ZrNb2N3 in No. 71 by LDA (VWN) => density of states within about 0.2 eV of the Fermi level 0.389 states/eV per atom
Mn2SbPb in No. 187, -1% isotropic strain within the (0001) plane by PET-OMat-S (machine-learned potential) => energy relative to the unstrained cell 0.978 meV/atom, mean in-plane stress, positive in tension -0.691 GPa
V4C in No. 221 by PET-MAD-S 1.6 (machine-learned potential) => formation energy -0.16 eV/atom
YGa3 in No. 221, using the ScGa3 cell parameters by DFT (PBEsol) (remark: doubtful) => mean Fermi velocity 7.060 10⁵ m/s
Ti2ZrMoC4 in C2/m, +0.75% biaxial strain in the (001) plane by DFT (PBEsol) => theoretical band gap 0.00 eV
K2PtCl6-type Rb2WCl6 by SevenNet-l3i5 (machine-learned potential) => volume 30.1 Å³/atom [experiment: volume 27.42 Å³/atom (293 K, diffraction)]
WSeTe, two-dimensional (2D) nanosheet by DFT-LDA => ionization potential 5.10 eV
Pb5Ge7 in No. 5, using the Sn5Ge7 cell parameters by DFT (PBEsol) => density of states within about 0.4 eV of the Fermi level 0.479 states/eV per atom
Al2AsSb in No. 115, -2% isotropic strain within the (001) plane by DFT (PBE) => strain normal to the (001) plane 1.852 %
Nb2ZrTiO8 in No. 25 by RPBE+U => density of states within about 0.4 eV of the Fermi level 0.450 states/eV per atom, spin polarisation near the Fermi level 13.81 %, largest spin moment on one atom 0.814 μB
Co2CrFe3O8 in No. 166, -0.75% isotropic strain within the (0001) plane by MACE-MPA-0 (machine-learned potential) => volume 11.1 Å³/atom
GeSi7 in No. 146, -1.5% isotropic strain within the (0001) plane by r2SCAN meta-GGA (remark: doubtful) => density of states within about 0.2 eV of the Fermi level 0.082 states/eV per atom
KScHf2O6 in No. 123 by DFT (PBE) (remark: doubtful) => electron effective mass 0.95 m_e
AlGa in No. 123, P = 2 GPa by DFT (PBE) => volume 17.1 Å³/atom
NaNbO3 in No. 160, +2.4% isotropic strain within the (0001) plane by DFT (PBE) => energy relative to the unstrained cell 10.86 meV/atom, mean in-plane stress, positive in tension 5.590 GPa
Ba2ZrPbO6 in No. 123, +3% isotropic strain within the (001) plane by HSE06@PBE => theoretical smallest direct gap 1.673 eV
CdSnO3 in C2/m, +2.4% uniaxial strain along [010] by TPSS (remark: doubtful) => hole mass (harmonic mean over directions) 2.278 m_e
HgAg6Cl8 in Fm-3m by GFN1-xTB (tight binding) (remark: without LO-TO splitting) => highest zone-center phonon 227 cm-1
InGaN2 in P3m1 by GFN1-xTB (tight binding) => lowest optical phonon at the zone centre (negative if imaginary) 78.81 cm⁻¹
Li2BiSbS4 in No. 51 by DFT (PBE) => volume 21.1 Å³/atom
SrAl2Si2 in P-3m1 by rSCAN => formation energy -0.37 eV/atom
In3Cu3Sn2 in Pmm2 by MACE-MPA-0 (machine-learned potential) => lowest optical phonon at the zone centre (negative if imaginary) -43.80 cm⁻¹
CuScO2 in No. 156, P = 4 GPa by MACE-MPA-0 (machine-learned potential) => volume 12.1 Å³/atom [experiment: CuScO2 (P63/mmc) at ambient pressure: volume 12.79 Å³/atom (250 K, diffraction)]
Li2SiO3 in No. 36 by SevenNet-l3i5 (machine-learned potential) => shear modulus (Hill average) 47.63 GPa, Young's modulus (Hill average) 117.2 GPa